When Sr3TiSnO7 (space group I4mm) is calculated with DFT-r2SCAN, the a-axis lattice constant is 3.989 Å, the lattice parameter c is 20.48 Å, the crystallographic density Dx is 5.516 g/cc, the mean distance to the closest neighbouring atom is 2.125 Å and the average nearest-neighbor distance around Ti (CN = 6) is 1.977 Å.

When As substituting for S (As_S) (next to 2 Cd and 2 Mg) in tetragonal Mg₂CdZn₂S₅ (space group I4̄m2, tetragonal) (on 1 of 25 sublattice sites) is calculated with DFT-HSE06, the a-axis lattice constant is 3.953 Å, the lattice parameter c is 28.43 Å, the average bond length at the dopant site (4 nearest neighbors) is 2.600 Å and the relative change in mean atomic volume is 0.602 %.

We ran DFT-r2SCAN on Ti substituting for Bi (Ti_Bi) (site 2 of 3) in triclinic Bi₂S₃ (space group P1̄, triclinic) (on 1 of 12 sublattice sites) and found that its a-axis lattice constant is 4.021 Å, its b is 8.843 Å, its lattice parameter c is 11.26 Å, its average bond length at the dopant site (6 nearest neighbors) is 2.563 Å and its relative change in mean atomic volume is -2.376 %.

We ran DFT-r2SCAN on As substituting for Sn (As_Sn) in tetragonal BaIn₂Ir₄Sn₄ (space group I4̄2m, tetragonal) (on 1 of 12 sublattice sites) and found that its a-axis lattice constant is 7.137 Å, its lattice parameter c is 9.522 Å, its average bond length at the dopant site (4 nearest neighbors) is 2.486 Å and its relative change in mean atomic volume is -0.881 %.

When Mo substituting for Cu (Mo_Cu) (site 1 of 2) in tetragonal Cu₃SbSe₄ (space group I4̄2m, tetragonal) (Mo doping level: 16.7%) is calculated with DFT-r2SCAN, the a-axis lattice constant is 5.883 Å, the lattice parameter c is 10.91 Å, the average bond length at the dopant site (4 nearest neighbors) is 2.390 Å and the relative change in mean atomic volume is 4.287 %.

We ran DFT-r2SCAN on tetragonal BaMgIn₃ (space group I4̄m2, tetragonal) and found that its a-axis lattice constant is 4.835 Å, its lattice parameter c is 12.60 Å, its crystallographic density Dx is 5.706 g/cc, its mean distance to the closest neighbouring atom is 3.076 Å and its minimum interatomic distance is 2.873 Å.

When Te substituting for S (Te_S) (site 2 of 2) in orthorhombic YPS (space group Pnma, orthorhombic) (on 1 of 16 sublattice sites) is calculated with DFT-r2SCAN, the a-axis lattice constant is 5.404 Å, the b is 5.362 Å, the lattice parameter c is 16.84 Å, the average bond length at the dopant site (5 nearest neighbors) is 2.956 Å and the relative change in mean atomic volume is 1.593 %.

We ran DFT-r2SCAN on C54 TiSi2 (space group Fddd) and found that its a-axis lattice constant is 4.779 Å, its b is 8.225 Å and its lattice parameter c is 8.523 Å. In experiments on TiSi2 (Fddd), a = 4.8, b = 8.268, c = 8.552 Å (diffraction, on the paper's own axes).

When monoclinic NaLa₂TlTe₄ (space group P2/m, monoclinic) is calculated with DFT-r2SCAN, the a-axis lattice constant is 8.091 Å, the b is 4.667 Å and the lattice parameter c is 8.287 Å.

When Ge substituting for Bi in LaBiRu2O6 (space group R3) (1 in 4) is calculated with DFT-r2SCAN, the a-axis lattice constant is 5.677 Å, the lattice parameter c is 13.16 Å, the average bond length at the dopant site (6 nearest neighbors) is 2.193 Å and the relative change in mean atomic volume is -0.732 %.

We ran DFT-r2SCAN on Pd substituting for Si (Pd_Si) in orthorhombic BeSiN₂ (space group Pna2₁, orthorhombic) (on 1 of 16 sublattice sites) and found that its a-axis lattice constant is 5.008 Å, its b is 5.777 Å, its lattice parameter c is 4.674 Å, its average bond length at the dopant site (4 nearest neighbors) is 2.003 Å and its relative change in mean atomic volume is 1.381 %.

When tetragonal HfZrSn (space group P4/nmm, tetragonal) is calculated with DFT-r2SCAN, the a-axis lattice constant is 4.147 Å and the lattice parameter c is 7.914 Å.

We ran DFT-r2SCAN on tetragonal ZrNi₂Si₂ (space group P4/nmm, tetragonal) and found that its a-axis lattice constant is 3.824 Å, its lattice parameter c is 9.232 Å, its crystallographic density Dx is 6.513 g/cc, its mean distance to the closest neighbouring atom is 2.374 Å and its minimum interatomic distance is 2.220 Å.

We ran DFT-r2SCAN on tetragonal Sc₄RhPd₃ (space group P4/mmm, tetragonal) and found that its a-axis lattice constant is 3.245 Å, its lattice parameter c is 13.32 Å, its crystallographic density Dx is 7.126 g/cc, its mean distance to the closest neighbouring atom is 2.829 Å and its minimum interatomic distance is 2.803 Å.

When Se substituting for O (site 2 of 2) in SrZrO3 (space group Pnma) (1 in 24) is calculated with DFT-HSE06, the a-axis lattice constant is 5.935 Å, the b is 8.177 Å, the lattice parameter c is 5.895 Å, the average bond length at the dopant site (2 nearest neighbors) is 2.501 Å and the relative change in mean atomic volume is 3.682 %.

We ran DFT-HSE06 on Pt substituting for Si (Pt_Si) in monoclinic Lu₂Si₂O₇ (space group C2/m, monoclinic) (on 1 of 6 sublattice sites) and found that its a-axis lattice constant is 6.670 Å, its b is 8.867 Å, its lattice parameter c is 4.915 Å, its average bond length at the dopant site (4 nearest neighbors) is 1.920 Å and its relative change in mean atomic volume is 2.651 %.

We ran DFT-r2SCAN on B substituting for C (B_C) (site 4 of 8) in trigonal Ta₄MoSi₃C₈ (space group P3m1, trigonal) (on 1 of 24 sublattice sites) and found that its a-axis lattice constant is 3.227 Å, its lattice parameter c is 22.38 Å, its average bond length at the dopant site (4 nearest neighbors) is 2.084 Å and its relative change in mean atomic volume is 0.421 %.

When Ta substituting for Zn (Ta_Zn) in zinc blende ZnO (on 1 of 16 sublattice sites) is calculated with DFT-r2SCAN, the a-axis lattice constant is 4.638 Å, the average bond length at the dopant site (4 nearest neighbors) is 1.872 Å and the relative change in mean atomic volume is 5.750 %.

When beta-Ga₂Se₃ is calculated with DFT-HSE06, the a-axis lattice constant is 6.743 Å, the b is 11.88 Å and the lattice parameter c is 6.704 Å. When it is measured, a = 6.66 Å (diffraction structure determination, on the paper's own axes).

When Zr substituting for Ta (Zr_Ta) (10-fold site) in monoclinic Ta₂RuSi₂ (space group C2/m, monoclinic) (on 1 of 12 sublattice sites) is calculated with DFT-r2SCAN, the a-axis lattice constant is 9.797 Å, the b is 3.866 Å, the lattice parameter c is 9.093 Å, the average bond length at the dopant site (10 nearest neighbors) is 2.808 Å and the relative change in mean atomic volume is 0.930 %.

When Ag substituting for Ni (site 5 of 5) in Co2Pd7Ni5 (space group P3m1) (20% Ag) is calculated with DFT-r2SCAN, the a-axis lattice constant is 2.698 Å, the lattice parameter c is 30.12 Å, the average bond length at the dopant site (12 nearest neighbors) is 2.761 Å and the relative change in mean atomic volume is 3.642 %.

When Sc substituting for Gd (Sc_Gd) in monoclinic GdTaO₄ (space group P2/c, monoclinic) (on 1 of 4 sublattice sites) is calculated with DFT-PBEsol, the a-axis lattice constant is 5.087 Å, the b is 5.491 Å, the lattice parameter c is 5.262 Å, the average bond length at the dopant site (8 nearest neighbors) is 2.327 Å and the relative change in mean atomic volume is -2.052 %.

We ran DFT-PBEsol on monoclinic CsRbTe₃ (space group Cc, monoclinic) and found that its a-axis lattice constant is 8.389 Å, its b is 11.78 Å and its lattice parameter c is 8.256 Å.

We ran DFT-r2SCAN on Zn substituting for Pd (Zn_Pd) in hexagonal ZrPdAs (space group P6₃/mmc, hexagonal) (on 1 of 12 sublattice sites) and found that its a-axis lattice constant is 4.200 Å, its lattice parameter c is 13.99 Å, its average bond length at the dopant site (3 nearest neighbors) is 2.437 Å and its relative change in mean atomic volume is -0.722 %.

When HfZr5N6 (space group P-6m2) is calculated with DFT-r2SCAN, the a-axis lattice constant is 3.178 Å and the lattice parameter c is 16.44 Å.

When tetragonal Ca₄Mg (space group P4̄2₁c, tetragonal) is calculated with DFT-r2SCAN, the a-axis lattice constant is 7.149 Å, the lattice parameter c is 7.788 Å, the crystallographic density Dx is 1.540 g/cc, the mean distance to the closest neighbouring atom is 3.351 Å and the minimum interatomic distance is 3.351 Å.

When rhombohedral CsCdAs₃O₆ (space group R3, rhombohedral) is calculated with DFT-PBEsol, the a-axis lattice constant is 9.715 Å and the lattice parameter c is 8.001 Å.

When hexagonal Ti₂PtAl₃ (space group P6₃/mmc, hexagonal) is calculated with DFT-PBEsol, the a-axis lattice constant is 5.142 Å and the lattice parameter c is 8.064 Å.

When Zr substituting for Ti (Zr_Ti) (4-fold site) in rhombohedral Ti₈C₅ (space group R3̄m, rhombohedral) (Zr doping level: 3.12%) is calculated with DFT-r2SCAN, the a-axis lattice constant is 6.146 Å, the lattice parameter c is 14.92 Å, the average bond length at the dopant site (4 nearest neighbors) is 2.247 Å and the relative change in mean atomic volume is 1.062 %.

When rhombohedral HgB₂SnO₆ (space group R3̄, rhombohedral) is calculated with DFT-r2SCAN, the a-axis lattice constant is 4.896 Å and the lattice parameter c is 15.96 Å.

We ran DFT-r2SCAN on Al2AsSb (space group Pmm2) and found that its a-axis lattice constant is 4.193 Å, its b is 12.63 Å and its lattice parameter c is 5.897 Å.

When Al substituting for Sn (Al_Sn) in tetragonal Mg₆GaSn (space group P4/mmm, tetragonal) (on 1 of 8 sublattice sites) is calculated with DFT-r2SCAN, the a-axis lattice constant is 4.383 Å, the lattice parameter c is 8.761 Å, the average bond length at the dopant site (12 nearest neighbors) is 3.089 Å and the relative change in mean atomic volume is -0.405 %.